Simulation summary

Experimentally, Si (Fd-3m) has a Poisson's ratio of 0.22 (298 K), a Knoop hardness of 1150 kgf/mm² (cubic, 298 K), a longitudinal speed of sound of 9101 m/s, or 9.101 km/s, a transverse speed of sound of 5.344 km/s (cubic, 0 K) and a Debye temperature of 645 K (compiled low-temperature limit). Calculations on Si with DFT-LDA yield a Poisson's ratio (Hill average) of 0.228, a Vickers hardness (empirical estimate) of 9.655 GPa, a longitudinal speed of sound in a polycrystal of 8.736 km/s, a transverse speed of sound in a polycrystal of 5.187 km/s and an elastic Debye temperature of 634.0 K. Calculations on rhombohedral AgCu3O2 (R-3m) with GGA-PBEsol (remark: doubtful) yield a lattice constant c of 9.205 Å. Calculations on AlB5As6 (Pm) with GFN1-xTB (tight binding) (remark: doubtful: the gap is so narrow that the bands may be inverted) yield a hole mass (harmonic mean over directions) of 0.250 m_e. In experiments on unstrained SiO2 (C2221), the volume is 15.08 Å³/atom (diffraction). Calculations on orthorhombic tridymite (SiO2) (C2221) (-1.5% strain applied along the [010] axis) with rigid-ion Morse (force field) yield a volume of 14.9 Å³/atom.